DFT results

CaMoO3 (P-1) by r²SCAN+U → mass density 4.68 g/cm^3, energy above the lowest-energy combination of other phases 63 meV/atom [measured: CaMoO3 (perovskite type, Pnma): density = 5.171 g/cm³ (X-ray cell volume)]
RuP2O7 (P21) by r2SCAN → magnetic moment per atom 0.00 μB per atom
Nd4Cu3ReO12 (Pmmn) by r2SCAN → mass density 6.59 g/cm^3, energy above the lowest-energy combination of other phases 59 meV/atom, density of states at the Fermi level 0.13 per eV per atom
SnAs2O7 (P21/c) by r²SCANh → calculated E_g (direct) 4.42 eV, mass density 3.72 g/cm^3, energy above the lowest-energy combination of other phases 36 meV/atom
Cu3O4 (Pm-3n, cubic) by PBE → magnetic moment per atom 0.00 μB per atom
KCuMn2F6 (R32, rhombohedral) by r2SCAN → max. atomic moment 4.17 Bohr magnetons, spontaneous magnetization 0.00 T, FM stabilisation energy against the most favourable competing order -41 meV per magnetic atom
VMoCo2 (Fm-3m) by PBE (remark: metallic, and in good metals electrons carry most of the heat) → Debye sound velocity 2.56 km/s, maximum speed of sound in any direction 6.55 km/s, lowest elastic wave velocity along any direction 1.23 km/s, characteristic acoustic impedance of the polycrystalline material 49.0 MRayl, Cahill–Watson–Pohl κ_L,min at T = 300 K 0.93 W m⁻¹ K⁻¹
C15 CaIr2 (Fd-3m) by r2SCAN → formation energy per atom -0.52 eV per atom
BaAg2Ge2 (I4/mmm, tetragonal) by r²SCAN+rVV10 → mean atomic volume 22.6 Å³ per atom [measured: volume = 22.42 Å³/atom (diffraction)]
CuNbS2 (P-6m2, hexagonal) by HSE06 with spin-orbit coupling → calculated band gap 0.30 eV
Ni3Si2Te4 (P-3m1, trigonal), no spin by r²SCAN+rVV10 → mean atomic volume 19.7 Å³ per atom
MgNbO3F (Pc, monoclinic) by r2SCAN → calculated E_g (direct) 4.25 eV